First-principles data

intermetallic IrCoNi2Al4 (Amm2) by GGA-PBEsol → enthalpy of formation -0.72 eV atom⁻¹
C10H10Cl4N2Pt (C2/m), at 3 GPa by optPBE-vdW → computed electronic band gap 0.84 eV
ScGeTe4 (Cmc21), at 3 gigapascals by rev-vdW-DF2 → computed electronic band gap 0.00 eV
Na2AlVO4 (sodium aluminum vanadium oxide) (P2/m) by MACE-MPA-0 (machine-learned potential) (remark: not the ground state) → VRH shear modulus G 72.85 GPa, Young's modulus E in the Hill approximation 182.0 GPa, maximum phonon frequency at Γ (simulation cell) 644.9 cm^-1, ν (Hill average) 0.249, polycrystalline longitudinal elastic wave velocity v_l 7.681 km/s, transverse acoustic velocity v_T in polycrystalline form 4.440 km/s
Nb2WIrO8 (niobium tungsten iridium oxide) (Imm2) by PET-OMat-S (machine-learned potential) → VRH shear modulus G 86.30 GPa, Young's modulus E in the Hill approximation 228.0 GPa, ν (Hill average) 0.321, polycrystalline longitudinal elastic wave velocity v_l 6.424 km/s, transverse acoustic velocity v_T in polycrystalline form 3.299 km/s, Debye temperature (elastic) 479.9 K
C2H8N2 (P21/c), at 2 gigapascals by rVV10 (remark: doubtful) → harmonic mean of the directional hole effective masses 1.081 m_e
BeMg7S6Se2 (P3m1) by HLE16 → average electron effective mass 0.46 m_e
V3Se2Te4 (P3m1) by MS0 → total magnetic moment per atom 0.34 μB/atom
Mn2C (manganese carbide) (Pnnm), 90° spiral magnetic order by DFT-LDA → total magnetic moment per atom 0.00 μB/atom
Y4Hf3Zr3O18 (Cm) by r2SCAN+rVV10 → computed E_g^dir 3.403 eV
V5Ge3 (vanadium germanide) (P63/mcm), +2% uniaxial strain parallel to [1-100] by GGA-PBEsol (remark: doubtful: this method may have relaxed the cell to another structure than the given one) → DOS within ~0.4 eV of E_F 0.811 states/eV per atom, maximum site-projected spin moment 0.000 μ_B, strain energy E_s -3.432 meV/atom, uniaxial stress σ (positive in tension) 0.691 GPa
CBr4 (Cmc21) by rev-vdW-DF2 → average volume per atom 30.7 Å³ per atom; vs lab value: CBr4 (C2/c): volume 31.88 Å³/atom (diffraction)
Eu2H3Br (P-3m1) by EV93 → maximum site-projected spin moment 6.635 μ_B
Na2Se (sodium selenide) (Pn-3m), cell parameters taken from Ag2Se by M11 → computed E_g^dir 6.860 eV
TiWO5 (Cm) by PET-OMat-S (machine-learned potential) → average volume per atom 13.6 Å³ per atom
NbSn2 (P6422) by GGA-PBEsol → enthalpy of formation -0.19 eV atom⁻¹
intermetallic HfCo2Ga (P4/mmm) by PET-OMat-S (machine-learned potential) → average volume per atom 13.7 Å³ per atom
CdSnSSe (P63mc) by r2SCAN+rVV10 → photon energy at which the absorption coefficient reaches 10 μm⁻¹ 1.756 eV, power reflection coefficient at 589 nm 26.89 %, n at 589 nm 2.948, k at 589 nm 0.737, n at 193 nm 1.966, k at 193 nm 1.811
TaV2MoO6 (tantalum vanadium molybdenum oxide) (R3), under biaxial strain of +0.8% in the (0001) plane by r²SCAN → ε_⊥ (normal to the (0001) plane) -0.916 %
C3Cl3N3 (C2/c), at 8 gigapascals by HSE06+D3 → average electron effective mass 2.39 m_e
intermetallic CaCu2Al (R-3m), cell parameters taken from BaCu2Al by GGA-PBEsol → DOS within ~0.2 eV of E_F 0.478 states/eV per atom, avg. Fermi velocity v_F 7.157 10⁵ m/s, VRH shear modulus G 18.45 GPa, Young's modulus E in the Hill approximation 45.99 GPa, C11 118.9 GPa, C12 32.72 GPa
SnTeSe (Pmn21) by GGA-PBEsol → VRH shear modulus G 11.00 GPa, Young's modulus E in the Hill approximation 29.73 GPa, ν (Hill average) 0.351, polycrystalline longitudinal elastic wave velocity v_l 2.829 km/s, transverse acoustic velocity v_T in polycrystalline form 1.354 km/s, Debye temperature (elastic) 145.9 K
Zr2PtS2Se4 (P3m1) by HSE06+D3(BJ) → computed electronic band gap 0.72 eV
Sc2SbO2 (I4/mmm) by r²SCAN → average volume per atom 16.6 Å³ per atom